First-principles data

## trigonal Li₃ErBi₂ in No. 164
PET-OMat-S (machine-learned potential) results
volume: 23 A^3/atom

## Pb3SnO6 in R-3
PET-OMat-S (machine-learned potential) results
volume: 15 A^3/atom

## monoclinic RbLiZnS₂ in No. 15, +4.5% (100) biaxial strain
PET-MAD-S 1.6 (machine-learned potential) results
volume: 23 A^3/atom

## Ga3P2Sb in I-4m2
DFT-r2SCAN results
volume: 23 A^3/atom

## trigonal NaAgTiF₆ in No. 149
DFT-PBEsol results
volume: 15 A^3/atom

## cubic Mg₇Sn in No. 225
r²SCAN+D3(BJ)+SOC results
volume: 22 A^3/atom

## monoclinic Cd₂Sn₂P₃Sb in No. 5, +1.5% (010) biaxial strain
DFT-PBEsol results
volume: 27 A^3/atom

## orthorhombic HfAl₅ in No. 65, -1% axial strain in the [001] direction
vdW-DF-cx results
volume: 17 A^3/atom

## trigonal V₂TiSiC₄ in No. 156
DFT (LDA) results
volume: 11 A^3/atom

## triclinic SeOF₂ (seleninyl difluoride) in No. 1, under 2 GPa pressure
optB88-vdW results
volume: 15 A^3/atom
expt.: SeOF2 (Pca21) at ambient pressure: volume = 16.44 Å³/atom (diffraction)

## B19 WIr in No. 51, -1.5% (010) biaxial strain
SevenNet-0 (machine-learned potential) results
volume: 15 A^3/atom
expt.: unstrained WIr (Pmma): volume = 14.78 Å³/atom (diffraction)

## TaSi2C3 in P3m1, -1% uniaxial strain along [0001]
MACE-MPA-0 (machine-learned potential) results
volume: 12 A^3/atom

## YSc3GaN5 in R3m
DFT-PBEsol results
volume: 11 A^3/atom

## hexagonal Nb₂Ni in No. 194
MACE-MPA-0 (machine-learned potential) results
volume: 16 A^3/atom

## orthorhombic AlBN₂ in No. 31
LAK results
volume: 8 A^3/atom

## monoclinic MgZn₂Hg₃Se₄Te₂ in No. 8
r²SCAN+D3(BJ) results
volume: 28 A^3/atom

## tetragonal Ti₄PtPd in No. 123
DFT-PBEsol results
volume: 16 A^3/atom

## monoclinic Ba₃Ca₃Se₅S in No. 8
r²SCAN-L results
volume: 30 A^3/atom

## orthorhombic InAl₂As₃ in No. 44, under 2 GPa pressure
GFN1-xTB (tight binding) results
volume: 22 A^3/atom

## rhombohedral YAl₃O₆ in No. 146, +0.75% axial strain in the [0001] direction
DFT-PBEsol results
volume: 10 A^3/atom

## monoclinic InAl₃ in No. 12
PET-MAD-S 1.6 (machine-learned potential) results
volume: 18 A^3/atom

## rhombohedral Ca₃Nb₂O₈ in No. 166
DFT-PBEsol results
volume: 14 A^3/atom

## trigonal Zn₂SSe in No. 156
DFT-r2SCAN results
volume: 21 A^3/atom

## Li3AlP2 in Ibam
DFT-r2SCAN results
volume: 16 A^3/atom

## La6ZnGaIn4 in I4/mmm
SevenNet-l3i5 (machine-learned potential) results
volume: 30 A^3/atom

## cubic potassium metatantalate
DFT-PBEsol results
volume: 13 A^3/atom
expt.: volume = 12.69 Å³/atom (298 K, diffraction)

## tetragonal CaZr₂Pt₂ in No. 139
DFT-r2SCAN results
volume: 23 A^3/atom

## chalcopyrite silver gallium disulfide in No. 122
PBEsol+SOC results
volume: 21 A^3/atom
expt.: volume = 21.30 Å³/atom (diffraction)

## white tin (elemental tin)
DFT (LDA) results
volume: 27 A^3/atom
expt.: volume = 27.05 Å³/atom (diffraction)

## tetragonal Cs₃AgAuCl₂Br₃ in No. 107
DFT-HSE06 results
volume: 38 A^3/atom

## NiYSe in Amm2
r²SCAN+rVV10 results
volume: 18 A^3/atom

## FeCu4S4 in I-42m, +2% uniaxial strain along [001]
MACE-MPA-0 (machine-learned potential) results
volume: 17 A^3/atom